crystal & space group & functional & remark & result & measured \\
\hline
NaTlMnBr$_4$ & P2$_1$/m & HSE06 & - & calculated least direct gap 4.56 eV; calculated band gap with spin-orbit coupling 4.15 eV & - \\
Mg$_2$Ag$_5$Zn$_2$ & P$\bar{6}$m2 & r2SCAN & - & resistivity times mean free path along worst axis 12.1 ×10⁻¹⁶ Ω m² & - \\
C$_7$H$_{10}$O$_4$S$_2$ & Cc & r2SCAN with spin–orbit coupling & - & valence spin splitting 3 meV; conduction spin splitting 0.00 meV & - \\
Ti$_4$TaC$_5$ & I4/m & r2SCAN & - & quadrupole coupling size (Ta) 95.1 MHz; highest NQR line (Ta) 20.4 MHz & - \\
monoclinic double perovskite Sr$_2$HoTaO$_6$ & - & HSE06 & 4f levels left out & calculated least direct gap 5.55 eV; calculated band gap with spin-orbit coupling 5.40 eV; calculated least direct gap with spin-orbit coupling 5.45 eV & - \\
Tl$_3$U$_2$NpSe$_6$ & C2/m & r2SCAN+rVV10 & - & mean Bader charge (Tl) 0.55 e; mean Bader charge (U) 1.81 e; mean Bader charge (Np) 1.74 e; mean Bader charge (Se) -1.17 e & - \\
CsRhH$_4$ & C2/c & r2SCAN & - & hole mass (along c) 0.56 m_e & - \\
C$_{16}$H$_{20}$Cl$_2$N$_4$O$_4$ & C2 & r2SCAN+rVV10 & - & volume 9.6 Å³ per atom & volume 9.96 Å³/atom (180 K, diffraction) \\
RbHgPuSe$_3$ & Cmcm & r2SCAN+rVV10 & - & mean Bader charge (Rb) 0.82 e; mean Bader charge (Hg) 0.22 e; mean Bader charge (Pu) 1.72 e; mean Bader charge (Se) -0.92 e & - \\
Mg8IrBi2 & C2/m & r2SCAN & - & states at the Fermi level 0.28 per eV per atom & - \\
Ba2Pd3AgIn4 & P-4m2 & r2SCAN & - & density 7.64 g/cm³ & - \\
Ni$_2$Pt$_3$Zn & P4/mmm & r2SCAN & - & volume 13.5 Å³ per atom & - \\